[PBE] Zr₃Si₃N₈ in Pm, #6 (remark: doubtful): hole conductivity effective mass (directional harmonic mean) = 1.550 m_e
[PBE] Sn₃GeSi₂N₈ in C2, #5, [010] axis strained uniaxially by -0.8%: hole conductivity effective mass (directional harmonic mean) = 1.589 m_e, energy difference ΔE with respect to the unstrained lattice = 0.312 meV atom⁻¹, σ_uniaxial (tensile > 0) = -0.923 GPa
[PBE] MgZn₂O₃ in P3m1, #156, external pressure of 16 GPa (remark: doubtful): hole conductivity effective mass (directional harmonic mean) = 0.693 m_e
[PBE+rVV10L] Sc₃In₂N₅ in R3̄m, #166: hole conductivity effective mass (directional harmonic mean) = 0.413 m_e
[PBEsol] BaF₂ in Pnma, #62, at the lattice parameters of PbF₂ (remark: doubtful): hole conductivity effective mass (directional harmonic mean) = 1.922 m_e
[PBEsol] Pb₃HfTi₂O₉ in Cmmm, #65 (remark: doubtful): hole conductivity effective mass (directional harmonic mean) = 0.455 m_e
[PBE] tungstenite (WS₂) in P6₃/mmc, #194: hole conductivity effective mass (directional harmonic mean) = 0.683 m_e [measured: WS2 (single layer, P63/mmc): hole mass 0.4 m_e (monolayer, film, 110 K, ARPES)]
[PBE] YScInN₃ in P3̄m1, #164, (0001)-plane biaxial strain: +3%: hole conductivity effective mass (directional harmonic mean) = 0.597 m_e, average in-plane stress (σ_xx + σ_yy)/2 (tensile > 0) = 10.28 GPa